We ran PBE on orthorhombic lanthanum orthotantalate and found that its unit-cell edge length a is 3.972 Å, its lattice parameter b is 14.99 Å, its length of lattice vector c is 5.665 Å, its density ρ is 7.557 g/cc, its mean nearest-neighbour distance is 2.040 Å and its shortest interatomic distance is 1.926 Å. When LaTaO4 (Cmc21) is measured, a = 3.935, b = 14.757, c = 5.633 Å (diffraction, on the paper's own axes).
We ran PBEsol on a Fe_Si center in kalsilite (KAlSiO4) (space group P6_3) (site fraction 1/6) and found that its ΔE_sub is 6.8 eV.
We ran PBEsol on a Vac_Sb^× center (site 4 of 5) in Al6Sb5As (space group Pm) (simulation box of 24 atoms) (remark: doubtful) and found that its net magnetic moment of the simulation cell (spin only) is 0.256 μB and its highest spin magnetic moment among all atomic sites is 0.017 μB.
We ran MACE-MPA-0+D3(BJ) (machine-learned potential) on the (010) surface plane of hafnium zirconate (HfZrO4) (space group Pmmn) (film thickness 3.6 Å) and found that its E_surf is 1.2 J/m2.
We ran PET-OMat-S (machine-learned potential) on a CoNiSi4(100) slab (space group C2/m) (film thickness 18.5 Å) and found that its E_surf is 1.3 J/m2.
When a Sb_Te center (site 3 of 7) in Mo4SeTe7 (space group P3m1) (site fraction 1/21) is calculated with PET-OMat-S (machine-learned potential) (remark: doubtful: it includes the strain energy of another functional's geometry), the ΔE_sub is 1.0 eV.
When a Si_As center in In2PAs (space group Pmn2_1) (site fraction 1/8) is calculated with AM05, the theoretical gap between the highest occupied and lowest unoccupied levels is 0.000 eV.
We ran PBEsol on a HgMg3S2Te2(11-20) slab (space group P3m1) (film thickness 4.3 Å) and found that its electron affinity is 3.3 eV.
When a Hf_Sn center in CdSnS3 (space group R32) (site fraction 1/6) is calculated with PBE (remark: doubtful: it includes the strain energy of another functional's geometry), the ΔE_sub is -3.8 eV.
We ran r²SCAN+rVV10 on CdI2-type vanadium(IV) telluride (remark: doubtful: it includes the strain energy of another functional's geometry) and found that its E_f is -0.4 eV atom⁻¹.
When the (111) surface of Ti (space group Fm-3m) (19.0 Å film) is calculated with vdW-DF-cx, the vacuum work function is 4.6 eV. As measured, Ti (P63/mmc) has a work function of 4.3 eV (typical literature value).
We ran rSCAN on a neutral Pb vacancy in tetragonal PbTiO3 (space group P4mm) (under +0.5% of biaxial strain in the (001) plane, 30-atom cell, from the pure elements) (remark: doubtful: it includes the strain energy of another functional's geometry) and found that its E_f is 5.4 eV.